{"formula": "C6H14Fe2N4O4S2", "sg": "P-1", "xc": "r2SCAN+rVV10", "V/N [Å³ per atom]": 10, "expt.": "volume = 11.21 Å³/atom (273 K, diffraction)"}
{"formula": "UBi2O6", "sg": "P-3m1", "case": "+3% biaxial strain in the (0001) plane", "xc": "PBEsol", "V/N [Å³ per atom]": 14}
{"formula": "Ti2TaMoCo12", "sg": "Fmm2", "case": "at 2.5 GPa", "xc": "PBEsol", "V/N [Å³ per atom]": 11}
{"formula": "Fe5Sn2Si", "sg": "Cmmm", "case": "uniaxially strained by +3% along [010]", "xc": "PBEsol", "remark": "not the ground state", "V/N [Å³ per atom]": 13}
{"formula": "Mg2CrN3", "sg": "C2/c", "xc": "SevenNet-l3i5 (machine-learned potential)", "V/N [Å³ per atom]": 11}
{"formula": "Hf3Fe2Ni", "sg": "I4/mmm", "xc": "HSE06", "V/N [Å³ per atom]": 16}
{"formula": "Pt3Pd2Cu", "sg": "P-3m1", "xc": "r2SCAN", "V/N [Å³ per atom]": 15}
{"formula": "hcp lithium", "sg": "P63/mmc", "xc": "HSE12s", "V/N [Å³ per atom]": 21, "expt.": "volume = 21.34 Å³/atom (78 K, diffraction)"}
{"formula": "Al3Ga3N5As", "sg": "P3m1", "xc": "r2SCAN", "V/N [Å³ per atom]": 13}
{"formula": "PdCo3SiGe3", "sg": "Cm", "xc": "HSE06", "V/N [Å³ per atom]": 13}
{"formula": "Cr2S2ClI", "sg": "Pmm2", "xc": "vdW-DF-C09", "V/N [Å³ per atom]": 22}
{"formula": "C16H8N2", "sg": "P-1", "case": "0.5 GPa", "xc": "HSE06+D3", "V/N [Å³ per atom]": 10, "expt.": "C16H8N2 (P-1) at ambient pressure: volume = 10.38 Å³/atom (103 K, diffraction)"}
{"formula": "lithium oxide", "sg": "Pnma", "case": "8 GPa", "xc": "rigid-ion Morse (force field)", "V/N [Å³ per atom]": 7, "expt.": "Li2O (Fm-3m) at ambient pressure: volume = 8.19 Å³/atom (diffraction)"}
{"formula": "carbon disulfide", "sg": "Pnma", "case": "1.5 GPa", "xc": "MACE-MPA-0+D3(BJ) (machine-learned potential)", "remark": "doubtful: it relaxed to a cell whose proportions differ from the given one's by over 8%", "V/N [Å³ per atom]": 23}
{"formula": "AlTaNi2", "sg": "P4/mmm", "xc": "HSEsol", "V/N [Å³ per atom]": 13}
{"formula": "AgRu", "sg": "P4/mmm", "xc": "PBEsol", "V/N [Å³ per atom]": 15}
{"formula": "Zr2CoNiPb2", "sg": "P-4m2", "xc": "optB88-vdW", "V/N [Å³ per atom]": 20}
{"formula": "pentafluorophenylsilver", "sg": "Cmcm", "xc": "PET-MAD-S 1.6+D3(BJ) (machine-learned potential)", "V/N [Å³ per atom]": 13, "expt.": "volume = 13.15 Å³/atom (173 K, diffraction)"}
{"formula": "HfTi2Se6", "sg": "P-31c", "xc": "r2SCAN+D3(BJ)", "V/N [Å³ per atom]": 23}
{"formula": "TaTcIrGa", "sg": "P42/mmc", "xc": "PET-OMAD-S (machine-learned potential)", "V/N [Å³ per atom]": 15}
{"formula": "cuprous oxide", "sg": "Fd-3m", "xc": "WC", "V/N [Å³ per atom]": 24, "expt.": "Cu2O (Pn-3m): volume = 12.97 Å³/atom (diffraction)"}
{"formula": "Mg3RuPd2InGe2", "sg": "Amm2", "xc": "HSE06", "V/N [Å³ per atom]": 17}
{"formula": "SrNiSn2Ge", "sg": "I4mm", "xc": "r2SCAN", "V/N [Å³ per atom]": 23}
{"formula": "WRh", "sg": "Pmma", "xc": "PET-OMAD-S (machine-learned potential)", "V/N [Å³ per atom]": 14}